| Crystal | Space group | Case | Theory | Remark | top zone-centre optical mode [cm^-1] | expt. |
|---|---|---|---|---|---|---|
| rhombohedral CuInSe2 (copper indium diselenide) | R3m | - | PET-OMAD-S (machine-learned potential) | without LO-TO splitting | 229 | CuInSe2 (I-42d): highest zone-centre phonon = 212 cm⁻¹ (unpolarised far-infrared reflectivity) |
| rhombohedral Sb2Se2Te | R-3m | shear strain of +1.5% between the [11-20] and [0001] directions | MACE-MPA-0+D3(BJ) (machine-learned potential) | without LO-TO splitting | 199 | - |
| rhombohedral CuScO2 | - | - | PBEsol+U | without LO-TO splitting | 686 | - |
| monoclinic PbTl2I4 | C2/m | - | DFT-HSE06 | without LO-TO splitting | 96 | - |
| rhombohedral ZnMg3Si2O8 | R-3m | - | DFT-PBEsol | without LO-TO splitting | 808 | - |
| cubic Pt3Ge | Pm-3m | in the Ni3Ge lattice | DFT-HSE06 | without LO-TO splitting | 361 | - |
| CdI2-type tin diselenide | - | (0001) biaxial strain, ε = +1.5% | r2SCAN+D3(BJ) | without LO-TO splitting | 244 | - |
| CuAu-ordered copper indium sulfide | - | +3% (110) biaxial strain, out-of-plane dimension fixed | DFT-r2SCAN | without LO-TO splitting | 280 | unstrained CuInS2 (I-42d): highest zone-centre phonon = 328 cm⁻¹ (infrared spectroscopy) |
| tetragonal Zn4SSe2Te | I-42m | uniaxial strain ε = -3% along [001] | DFT-r2SCAN | without LO-TO splitting | 296 | - |
| tetragonal Sn2Mg2Sr | I4/mmm | uniaxial strain ε = +2.4% along [110] | DFT-HSE06 | without LO-TO splitting | 250 | - |
| rhombohedral Tl3SbS3 | R3m | - | DFT-PBEsol | without LO-TO splitting | 303 | highest zone-centre phonon = 326 cm⁻¹ (powder, 77 K, infrared absorption) |
| tetragonal Sc2PN | P4/mmm | under 3 GPa pressure | DFT-r2SCAN | without LO-TO splitting | 462 | - |
| trigonal LaLiSTe | P3m1 | - | MACE-MPA-0 (machine-learned potential) | without LO-TO splitting | 332 | - |
| tetragonal Hg2CdMgSe4 | I-42m | uniaxial strain ε = +1.6% along [100] | DFT-r2SCAN | without LO-TO splitting | 274 | - |
| tetragonal Ga2CoRu | P4/mmm | - | DFT-PBEsol | without LO-TO splitting | 286 | - |
| LaTiPd2Zn | I-4m2 | - | DFT-r2SCAN | without LO-TO splitting | 208 | - |
| orthorhombic CaSbNO2 | Ima2 | in the SrSbNO2 lattice | DFT-PBEsol | without LO-TO splitting | 766 | - |
| tetragonal Ni3RuGe2 | P4mm | - | DFT-PBEsol | without LO-TO splitting | 315 | - |
| orthorhombic TeO3 (tellurium trioxide) | Pnna | - | DFT-r2SCAN | without LO-TO splitting | 839 | - |
| cubic VCuRh2 | Fm-3m | in the Rh2CuPb lattice | DFT-r2SCAN | without LO-TO splitting | 154 | - |
| orthorhombic Hg2Ba | Imma | in the BaIn2 lattice | DFT-HSE06 | without LO-TO splitting | 96 | - |
| rhombohedral LaC3O6H3 | R3m | in the LuC3O6H3 lattice | DFT-PBEsol | without LO-TO splitting | 2974 | - |
| orthorhombic NiW | Cmcm | - | DFT-PBEsol | without LO-TO splitting | 320 | - |
| tetragonal Al2Zn4TiSc | P4/mmm | - | PET-OMat-S (machine-learned potential) | without LO-TO splitting | 271 | - |
| tetragonal Sn2AgSc | P4/mmm | - | DFT-PBEsol | without LO-TO splitting | 223 | - |
| CaSn2Te3 | Immm | - | DFT-PBEsol | without LO-TO splitting | 173 | - |
| hexagonal CuGaS2 (copper gallium sulfide) | P63/mmc | - | SevenNet-l3i5 (machine-learned potential) | without LO-TO splitting | 431 | CuGaS2 (chalcopyrite, I-42d): highest zone-centre phonon = 372 cm⁻¹ (Raman spectroscopy) |
| triclinic Mg2Si3GeO10 | P-1 | - | MACE-MPA-0 (machine-learned potential) | without LO-TO splitting | 993 | - |
| antifluorite lithium telluride | - | (001) biaxial strain, ε = -1.5% | SevenNet-0 (machine-learned potential) | without LO-TO splitting | 248 | - |
| cubic ZnPd3 | Pm-3m | (001) biaxial strain, ε = +1.5% | WC | without LO-TO splitting | 227 | - |
| hexagonal SiSn | P63mc | (0001) biaxial strain, ε = +2% | DFT-PBEsol | without LO-TO splitting | 334 | - |
| Mg3InN3 | P4/mmm | - | DFT-PBEsol | without LO-TO splitting | 640 | - |